Calculated properties

CaAs2 (Pnma, #62) was studied in HSE (remark: doubtful: it includes the strain energy of another functional's geometry), where its formation enthalpy equals -0.81 eV/atom.
Within GGA-PBEsol, the neutral point defect B_i in Sr2H3B5O11 (C2, #5) (42-atom cell, from the pure elements) is found to have a defect formation energy of 2.38 eV.
Within HISS, a (11-20) slab of KMg2Cd2As3 (R-3m, #166) (6.6 Å film) is found to have an electron affinity (EA) of 3.50 eV.
Within LAK, Ru3Ge (P63/mmc, #194) (remark: doubtful: the average over energy may be far from the value at the Fermi level itself, and can even change the other way) is found to have a mean density of states in a window of roughly ±0.4 eV centred on EF of 1.305 states/eV per atom.
Within rVV10, the point defect As_Ge (5-fold site) in ZrNi2Ge3 (I4/mmm, #139) (1 in 12) (remark: doubtful: it includes the strain energy of another functional's geometry) is found to have a ΔE_sub of -0.20 eV.
Mg3Y3Hg3Tl2In (Imm2, #44) was studied in MVS, where its mean density of states in a window of roughly ±0.4 eV centred on EF equals 0.300 states/eV per atom.
GdCu4Ga (F-43m, #216) was studied in r²SCAN, where its maximum atom-resolved spin moment equals 6.801 μB.
A (100) slab of PdPtGe (I-4m2, #119) (6.0 Å film) was studied in r²SCAN, where its mean density of states in a window of roughly ±0.2 eV centred on EF equals 0.280 states/eV per atom.
Within MS-B86bl, Zr2TaSe6 (R-3, #148) (remark: doubtful: it includes the strain energy of another functional's geometry) is found to have a formation enthalpy of -1.09 eV/atom.
A (001) slab of Zr2BN (Cmcm, #63) (12.7 Å film) was studied in MACE-MPA-0 (machine-learned potential), where its surface energy per unit area equals 2.45 J/m^2.
Within GGA-PBEsol, SnZrS3 (Pnma, #62) is found to have a conduction-band effective mass of 0.73 m₀.
Within HSE, Ru substituting for Be in wurtzite BeO (P63mc) (25% Ru) (remark: doubtful) is found to have a calculated largest eigenvalue gap in the neighborhood of the Fermi level of 1.415 eV. Experiment gives undoped BeO (wurtzite, P63mc) a band gap of 10.6 eV.
Within r2SCAN+D3(BJ), a neutral In interstitial in In8P5As3 (P3m1) (48-atom cell, from the pure elements) (remark: doubtful: it includes the strain energy of another functional's geometry) is found to have a defect formation energy of 2.52 eV.
The point defect Pb_Sb (site 2 of 2) in RbSbS2 (P-1, #2) (12.5% Pb) was studied in DD-r2SCANH, where its calculated gap between the highest occupied and lowest unoccupied levels equals 1.679 eV, its net μ_spin per cell equals 1 μB and its maximum atom-resolved spin moment equals 0.211 μB.
The point defect Sb_Pt in PtTe (P63/mmc, #194) (1 in 16) was studied in MACE-MPA-0 (machine-learned potential), where its ΔE_sub equals 1.14 eV.
KNaCuS2 (Cmc21, #36) was studied in HSE (remark: doubtful: it includes the strain energy of another functional's geometry), where its formation enthalpy equals -0.74 eV/atom.
Sr2Pd3Au3Ga2 (C2/m, #12) was studied in LDA (remark: doubtful: it includes the strain energy of another functional's geometry), where its mixing enthalpy with respect to P4/nmm SrAu3Ga and P4/nmm SrPd3Ga equals -28.20 meV/atom.
A (010) slab of Ca2CdSb2 (Pnma, #62) (9.2 Å film) was studied in HSE, where its calculated band-gap energy equals 1.11 eV.
Na2ScSbSeS3 (Pm, #6) was studied in PET-OMat-S+D3(BJ) (machine-learned potential), where its formation enthalpy equals -1.29 eV/atom.
Within GGA-PBEsol, ZrMo2SiC4 (P3m1, #156) is found to have a bulk modulus B of 204 GPa.
VMn (Pm-3m, #221) was studied in r²SCAN, where its atomic volume equals 11.7 Å³ per atom. When VMn (Pm-3m) is measured, the volume is 12.19 Å³/atom (diffraction).
Within BLYP, BaMg3La2 (P4/mmm, #123) is found to have a mean density of states in a window of roughly ±0.2 eV centred on EF of 0.978 states/eV per atom.
The neutral point defect Al_i in BaPt4Al6 (P-6m2, #187) (33-atom cell, from the pure elements) was studied in HSE (remark: doubtful: it includes the strain energy of another functional's geometry), where its defect formation energy equals 2.21 eV.
Within TASK, the point defect Lu_Tb in Ba3Tb2O5Cl2 (I4/mmm, #139) (1 in 4) is found to have a calculated largest eigenvalue gap in the neighborhood of the Fermi level of 3.421 eV.